Computed values

Formula; Space group; experimental value; Theory; Result
KY2CuS4; Cmcm; -; HSE06; "calculated least direct gap 2.05 eV; calculated band gap with spin-orbit coupling 1.89 eV"
Sr3Ga3Ge2NbO14; P321; -; HSE06; "calculated least direct gap 5.28 eV; calculated band gap with spin-orbit coupling 5.18 eV; density 4.95 g/cm³; energy above competing phases -8 meV/atom"
Sb₂AsS₂; C2/m, No. 12; -; HSE06; "calculated least direct gap 0.84 eV; calculated band gap with spin-orbit coupling 0.59 eV"
orthorhombic BaNb₂O₆; C222₁, No. 20; "band gap 3.84 eV (powder, diffuse reflectance); BaNb2O6 (orthorhombic): density 5.44 g/cm³ (298 K)"; HSE06; "calculated least direct gap 4.64 eV; density 5.60 g/cm³; energy above competing phases 9 meV/atom"
ordered Hg₀.₅Cd₀.₅O; C2/m, No. 12; -; r2SCANh; "calculated least direct gap 1.80 eV; density 8.95 g/cm³; energy above competing phases -17 meV/atom"
Sb(N₃)₃; R3̄, No. 148; -; HSE06; "calculated least direct gap 3.66 eV; calculated band gap with spin-orbit coupling 3.44 eV"
Ba3MgSb2O9; P63/mmc; -; HSE06; calculated least direct gap 4.79 eV
Ba2MoO3F4; Cc; -; HSE06; calculated least direct gap 4.70 eV
ordered BeTe₀.₅Se₀.₅; I4̄2d, No. 122; -; HSE06; "calculated least direct gap 2.93 eV; calculated band gap with spin-orbit coupling 2.72 eV"
Sr₂TeF₂; I4/mmm, No. 139; -; HSE06; calculated least direct gap 3.47 eV
monoclinic Gd₂Mo₃O₁₂; -; -; HSE06; calculated least direct gap 4.70 eV
CaBiTaO5; P1; -; HSE06; "calculated least direct gap 4.44 eV; calculated band gap with spin-orbit coupling 3.88 eV; density 7.65 g/cm³; energy above competing phases 26 meV/atom"
K₂Y₂B₂P₄O₁₆(OH)₂; P1̄, No. 2; -; HSE06; calculated least direct gap 7.55 eV
Sr₂Zn₃As₂O₂; I4/mmm, No. 139; -; HSE06; calculated least direct gap 1.54 eV
Ba₂BiIrO₆; R3̄, No. 148; -; HSE06; calculated least direct gap 1.31 eV
RhAs2; P21/c; optical gap 1.15 eV (300 K, direct); HSE06; "calculated least direct gap 0.76 eV; calculated band gap with spin-orbit coupling 0.67 eV"
KLiSi₂O₅; P2₁, No. 4; -; r2SCAN+rVV10; calculated least direct gap 5.64 eV
Zr(HPO₃)₂; P3̄m1, No. 164; -; HSE06; calculated least direct gap 6.07 eV
AgAl₃As₂Se₂; P4̄m2, No. 115; -; HSE06; calculated least direct gap 2.11 eV
Lu₃Sb₅O₁₂; I4̄3m, No. 217; -; HSE06; "calculated least direct gap 4.24 eV; calculated band gap with spin-orbit coupling 4.20 eV"
CdAlBiTe; R3m, No. 160; -; HSE06+D3; "calculated least direct gap 0.88 eV; calculated band gap with spin-orbit coupling 0.32 eV; density 6.22 g/cm³"
BaCdSe₂; Pnma, No. 62; -; HSE06; "calculated least direct gap 2.07 eV; calculated band gap with spin-orbit coupling 2.05 eV"
AgIn₂SbTe₂; Cm, No. 8; -; HSE06; "calculated least direct gap 0.64 eV; calculated band gap with spin-orbit coupling 0.45 eV"
Ca2Si5N8; Cc; -; HSE06; calculated least direct gap 4.90 eV